DFT (LDA) run on Rb₂NaKH₄ [Cmmm] (remark: doubtful) finished: electron effective mass = 0.47 m_e
hybrid DFT (HSE06) run on Sb₂Se₂Te [R3m] finished: calculated smallest direct gap = 0.610 eV
DFT (PBEsol) run on Cu₂CaGeTe₄ [I4̄2m] (remark: doubtful) finished: mean electronic relative permittivity = 12.73, long-wavelength refractive index (mean over directions) = 3.568
DFT (r2SCAN) run on CsAlC₂S₆ [R3̄] finished: volume = 25 Å³/atom
DFT (PBEsol) run on In₃SbSe₂ [Immm], at 0.5 GPa finished: lowest optical phonon at the zone centre (negative if imaginary) = 42.47 cm⁻¹
evGW@r2SCAN run on MgZn2O3 [I4/mmm] finished: calculated smallest direct gap = 5.284 eV [experiment: MgZn2O3 (alloy, P63mc): band gap 3.99 eV (film, optical transmission)]
Stillinger-Weber (force field) run on Zn2SSe [R3m], +2% biaxial strain in the (0001) plane, other dimensions held finished: energy relative to the unstrained cell = 9.453 meV/atom, mean in-plane stress, positive in tension = 3.391 GPa
GW (G₀W₀@HSE06) run on NBrCl [P1̄], +1.6% biaxial strain in the (100) plane finished: calculated smallest direct gap = 5.083 eV
r2SCAN+D3(BJ) run on Bi3SbSe6 [Pm] finished: volume = 29 Å³/atom
r2SCAN+D4 run on In₄P₂AsSb [P4̄m2] finished: calculated band gap = 0.2 eV
hybrid DFT (HSE06) run on Sc₂S₂Te [Immm], +4.5% biaxial strain in the (100) plane, other dimensions held finished: calculated smallest direct gap = 2.194 eV
DFT (r2SCAN) run on MgCuP [P6₃mc] finished: hole mass (harmonic mean over directions) = 0.282 m_e, energy relative to the F-43m structure = -3.78 meV/atom
DFT (r2SCAN) run on Si2N2O [Cmc21], +1.6% biaxial strain in the (100) plane finished: lowest optical phonon at the zone centre (negative if imaginary) = 164.0 cm⁻¹, mean lattice thermal conductivity at 300 K = 87.34 W/(m K), mean lattice thermal conductivity at 300 K with a single isotope of each element = 88.86 W/(m K)
r2SCAN+D3(BJ) run on YScN₂ [R3m] finished: calculated band gap = 0.4 eV
MS1 run on SrMg₂InSn [I4mm] finished: formation energy = -0.4 eV/atom
rev-vdW-DF2 run on SiP [R3m], at 2 GPa finished: volume = 19 Å³/atom [experiment: SiP (Cmc21) at ambient pressure: volume 20.64 Å³/atom (293 K, diffraction)]
MACE-MPA-0 (machine-learned potential) run on TaMn₄Ru [F4̄3m], +1% biaxial strain in the (111) plane finished: volume = 13 Å³/atom
DFT (r2SCAN) run on CsVOBrCl₃ [P1], +2% biaxial strain in the (100) plane, other dimensions held (remark: without LO-TO splitting) finished: highest zone-center phonon = 1067 cm-1
DFT (LDA) run on Sn₃GeTe₄ [R3m] finished: volume = 29 Å³/atom
PBEsol+SOC run on half-Heusler CoNbSb [F4̄3m], on the lattice of CoZnSb finished: magnetic moment = 0.0 μB/atom
DFT (r2SCAN) run on Co₃GeAl₂ [P4/mmm] finished: density = 7.285 g/cm³, mean distance to the nearest neighbour = 2.442 Å, lattice constant a = 2.856 Å, lattice constant c = 8.480 Å, mean distance from the Ge site to its 8 nearest neighbours = 2.434 Å
DFT (LDA) run on Sn₂ClF₅ [I4mm] finished: electron effective mass = 0.47 m_e
HSE12s run on Ca₂La₄CoNi₃ [Cm], -1% biaxial strain in the (001) plane finished: density of states within about 0.2 eV of the Fermi level = 0.732 states/eV per atom, energy relative to the unstrained cell = 1.411 meV/atom, mean in-plane stress, positive in tension = -0.877 GPa
DFT (PBEsol) run on half-Heusler ZrNiGe finished: hole mass (harmonic mean over directions) = 0.597 m_e, shear modulus (Hill average) = 86.36 GPa, Young's modulus (Hill average) = 217.9 GPa, elastic constant C11 = 268.9 GPa, elastic constant C12 = 93.77 GPa
hybrid DFT (HSE06) run on SiC₂N₄ [Pn3̄m], at 4 GPa finished: calculated band gap = 5.6 eV
DFT (r2SCAN) run on MgCu₂SbS₄ [I4̄2m] finished: formation energy = -0.6 eV/atom
optPBE-vdW run on SnO2 [Pbca], +1.5% biaxial strain in the (001) plane finished: energy relative to the unstrained cell = 3.691 meV/atom, mean in-plane stress, positive in tension = 2.245 GPa
BEEF-vdW run on Ag₂WS₄ [I4̄2m] (remark: doubtful: it relaxed to a cell whose proportions differ from the given one's by over 8%) finished: volume = 28 Å³/atom
PBEsol+D3(BJ) run on CsZn₄P₃ [P4/mmm], -1.2% uniaxial strain along [001] finished: volume = 19 Å³/atom [experiment: unstrained CsZn4P3 (P4/mmm): volume 21.56 Å³/atom (200 K, diffraction)]
PET-MAD-S 1.6+D3(BJ) (machine-learned potential) run on CdZn₇O₈ [P3m1] finished: volume = 12 Å³/atom
r2SCAN+SOC run on AlLaZnIn₂ [I4̄m2], on the lattice of MgLaZnIn2 finished: density of states within about 0.2 eV of the Fermi level = 0.441 states/eV per atom
LAK run on NiAs-type ScTe finished: density of states within about 0.2 eV of the Fermi level = 0.757 states/eV per atom